{"formula": "TaSi2", "sg": "P3212", "case": "As substituting for Si, 1 in 18", "xc": "PW91", "remark": "doubtful: it includes the strain energy of another functional's geometry", "ΔE_sub [eV]": 0.6}
{"formula": "ZrSSe", "sg": "P-6m2", "case": "Sb substituting for Se, 1 in 8", "xc": "PBE+D3(BJ)", "unit-cell parameter a [Å]": 3.578, "unit cell dimension c [Å]": 12.17, "mean dopant-site bond length (CN = 3) [Å]": 2.997, "ΔV_atom/V_atom [%]": -1.782}
{"formula": "CuInF4 (100) surface", "sg": "C2/m", "case": "10.3 Å thick layer", "xc": "PBE+U+D3(BJ)", "workfunction [eV]": 5.6}
{"formula": "GaAl4P5", "sg": "Cm", "xc": "HSEsol", "calculated maximum gap around the Fermi energy [eV]": 2.172, "calculated energy gap between occupied and unoccupied states [eV]": 2.172}
{"formula": "GeSi13", "sg": "R3m", "case": "Al atom occupying a Si lattice site (site 5 of 13), on 1 of 39 sublattice sites", "xc": "DFT (LDA)", "remark": "doubtful: the k-points may have missed a band edge, or a crossing of bands", "calculated maximum gap around the Fermi energy [eV]": 0.411, "calculated energy gap between occupied and unoccupied states [eV]": 0.000}
{"formula": "MgCdZnO3", "sg": "Cm", "case": "neutral Mg vacancy, referenced to the elemental phases, 24 atoms per supercell, biaxial ε∥ = +1% in (11-20)", "xc": "DFT (LDA)", "remark": "doubtful: it includes the strain energy of another functional's geometry", "formation energy [eV]": 7.5}
{"formula": "Sr6AlGaN6", "sg": "P-6", "case": "neutral N vacancy (next to 1 Ga), relative to the pure elements, supercell of 28 atoms", "xc": "DFT-r2SCAN", "formation energy [eV]": 1.7}
{"formula": "Al2PAs", "sg": "R3m", "case": "neutral P antisite on the As site, +4.5% equibiaxial strain in (0001) ∥ cubic {111}, supercell size: 28 atoms, pure elemental reservoirs", "xc": "r2SCAN+D3(BJ)", "remark": "doubtful: it includes the strain energy of another functional's geometry", "formation energy [eV]": -0.1}
{"formula": "MgZnSn2O6", "sg": "R3", "xc": "DFT-PBEsol", "bulk modulus K [GPa]": 157}
{"formula": "HfTiO4", "sg": "P-421m", "case": "(001) surface, 18.5 Å film", "xc": "DFT-PBE", "ionization energy [eV]": 4.9}
{"formula": "FeCoNi", "sg": "I4mm", "xc": "DFT-PBE", "formation energy from the elements [eV atom⁻¹]": 0.0}
{"formula": "ZnSiN2 (11-20) surface", "sg": "P3m1", "case": "6.1 Å thick layer", "xc": "DFT-PBEsol", "average nearest-neighbour interatomic distance [Å]": 1.753, "geometric slab thickness excluding atomic radii [Å]": 5.133, "minimum atomic pair distance r_min [Å]": 1.638}
{"formula": "BN", "sg": "F-43m", "case": "(110) surface, 11.5 Å film", "xc": "HSEsol", "electron affinity [eV]": 3.7, "experiment": "BN (cubic, F-43m): electron affinity -0.3 eV"}
{"formula": "YNbB4", "sg": "Pmmm", "case": "neutral Nb vacancy, relative to the pure elements, supercell of 24 atoms", "xc": "DFT-PBE", "remark": "doubtful: it includes the strain energy of another functional's geometry", "formation energy [eV]": 5.0}
{"formula": "HInO2 (100) surface", "sg": "Pmn21", "case": "9.8 Å thick layer", "xc": "revPBE+D3(BJ)", "calculated E_gap [eV]": 2.0, "experiment": "HInO2 (Pmn21): optical gap 3.7 eV (at an unstated temperature, by diffuse reflectance, on a powder)"}
{"formula": "MgHg2S3", "sg": "P3m1", "case": "(11-20) surface, 8.2 Å film", "xc": "PBEsol+D3(BJ)", "ionization energy [eV]": 5.9}
{"formula": "L12 TiPt3 (111) surface", "sg": "Pm-3m", "case": "11.3 Å thick layer", "xc": "optB88-vdW", "N(E) within ~0.2 eV of EF [states/eV per atom]": 0.478}
{"formula": "Zr3TiO8", "sg": "C222", "xc": "MACE-MPA-0 (machine-learned potential)", "bulk modulus K [GPa]": 159}
{"formula": "SrHBr (100) surface", "sg": "P4/nmm", "case": "6.3 Å thick layer", "xc": "PBE+D3", "ionization energy [eV]": 5.4}
{"formula": "LiAuO", "sg": "Cmme", "case": "neutral Li vacancy, 24-atom cell, from the pure elements", "xc": "DFT-PBE", "remark": "doubtful: it includes the strain energy of another functional's geometry", "formation energy [eV]": 3.1}
{"formula": "WMoS4", "case": "In atom occupying a Mo lattice site in a sheet, +1% in-plane biaxial strain, 16.7% In doping", "xc": "HSE06@PBE", "calculated energy gap between occupied and unoccupied states [eV]": 0.875, "highest spin magnetic moment among all atomic sites [μ_B]": 0.375}
{"formula": "MoAl2 (010) surface", "sg": "Cmmm", "case": "6.1 Å thick layer", "xc": "SevenNet-l3i5 (machine-learned potential)", "E_surf [J m-2]": 1.9}
{"formula": "HfSTe", "case": "two-dimensional structure, biaxially strained in-plane by +2%", "xc": "PBEsol+U", "remark": "doubtful", "electron affinity [eV]": 4.7}
{"formula": "beta-Ge3N4", "sg": "P63/m", "case": "neutral interstitial O, Ge-rich limit, 28-atom supercell", "xc": "DFT-r2SCAN", "remark": "doubtful: it includes the strain energy of another functional's geometry", "formation energy [eV]": 1.2}
{"formula": "cubic ZrN", "xc": "DFT-r2SCAN", "mean atomic volume [Å³/atom]": 12, "experiment": "volume 11.99 Å³/atom (diffraction)"}
{"formula": "HfCl4", "sg": "P2/c", "xc": "DFT (LDA)", "remark": "doubtful: it includes the strain energy of another functional's geometry", "formation energy from the elements [eV atom⁻¹]": -2.0, "experiment": "formation enthalpy -2.06 eV/atom (298 K)"}
{"formula": "SiC", "sg": "P3m1", "case": "Mo atom occupying a Si lattice site (site 2 of 5), on 1 of 20 sublattice sites", "xc": "DFT-PBEsol", "unit-cell parameter a [Å]": 3.100, "unit cell dimension c [Å]": 12.69, "mean dopant-site bond length (CN = 4) [Å]": 2.006, "ΔV_atom/V_atom [%]": 1.448}
{"formula": "HfTaSSe3", "sg": "Cm", "case": "Sb substituting for S, 16.7% Sb", "xc": "PBE+D3(BJ)", "N(E) within ~0.4 eV of EF [states/eV per atom]": 0.360}
{"formula": "Ti3Ag (0001) surface", "sg": "P63/mmc", "case": "9.6 Å thick layer", "xc": "DFT-PBEsol", "E_surf [J m-2]": 1.9}
{"formula": "TaNb3 (110) surface", "sg": "Fm-3m", "case": "4.7 Å thick layer", "xc": "DFT-r2SCAN", "N(E) within ~0.2 eV of EF [states/eV per atom]": 1.338}
{"formula": "TaNbN2 (100) surface", "sg": "Imm2", "case": "7.3 Å thick layer", "xc": "DFT-r2SCAN", "remark": "doubtful: it includes the strain energy of another functional's geometry", "E_surf [J m-2]": 3.3}
{"formula": "Sn3S2Se4", "sg": "Cm", "xc": "HSEsol", "calculated E_gap [eV]": 1.2}